First-principles data

hexagonal WN2 (No. 187) (uniaxially strained by +2% along [1-100]) was studied in DFT (r2SCAN), where its strain energy per atom equals 6.163 meV per atom and its longitudinal stress in uniaxial tension (+) or compression (−) equals 10.27 GPa. Within DFT (r2SCAN), triclinic MnNiV2O6 (No. 2) is found to have a largest single-site spin moment (m_max) of 4.430 Bohr magnetons. Within DFT-PBEsol, hexagonal Pd3Ge2 (No. 187) (at the lattice parameters of Ni3Ge2) is found to have a DOS within ~0.2 eV of EF of 0.318 states/eV per atom. Within DFT-PBE, beta-TaNO (No. 14) is found to have a volume per atom of 11 Å3/atom. Experiment gives TaNO (P21/c) a volume of 10.76 Å³/atom (diffraction). In2GaP3 (I-4m2) was studied in PBE+SOC, where its calculated band gap Eg equals 0.8 eV. Within MACE-MPA-0 (machine-learned potential), hexagonal NbSiC2 (No. 186) is found to have a volume per atom of 12 Å3/atom. hexagonal RuIr (No. 187) (-2.4% (0001) biaxial strain) was studied in DFT-PBEsol, where its volume per atom equals 13 Å3/atom. Within hybrid DFT (HSE06), a sheet of PbO is found to have a calculated band gap Eg of 3.4 eV. Within PET-OMat-S (machine-learned potential), tetragonal Co3Cu (No. 123) is found to have an E_f of 0.1 eV/atom. Zn2GeSiN4 (Pc) (+1.5% biaxial strain in the (010) plane) was studied in DFT (r2SCAN), where its calculated direct band gap equals 3.020 eV. Within MACE-MPA-0 (machine-learned potential), tetragonal Fe2Co2MnNi (No. 123) is found to have a volume per atom of 12 Å3/atom. tetragonal MnFe3 (No. 123) was studied in MACE-MPA-0 (machine-learned potential) (remark: without LO-TO splitting), where its ω_max(Γ) equals 200 cm-1. tetragonal AgTe2Se (No. 139) was studied in DFT-PBEsol (remark: doubtful), where its DOS within ~0.2 eV of EF equals 0.516 states/eV per atom. Within DFT-PBEsol, rhombohedral NaBiPI (No. 160) is found to have a volume per atom of 29 Å3/atom. Within GW (G₀W₀@PBE), InP (-3% (001) biaxial strain) is found to have a calculated band gap Eg of 1.0 eV. Experimentally, unstrained InP (F-43m) has a band gap of 1.42 eV. monoclinic Mg3Zn3Al4N8 (No. 5) was studied in PBE0, where its calculated band gap Eg equals 4.0 eV.